Calculated properties

Crystal  Space group  Method  Shear modulus [GPa]  Young's modulus [GPa]  experimental value
alpha-gallium(III) oxide  R-3c  GGA-PBEsol  96  251  Ga2O3 (C2/m): shear modulus = 79.9 GPa (single crystal, resonant ultrasound spectroscopy); Ga2O3 (R-3c): Young's modulus = 283.4 GPa (film, (0001) face, nanoindentation)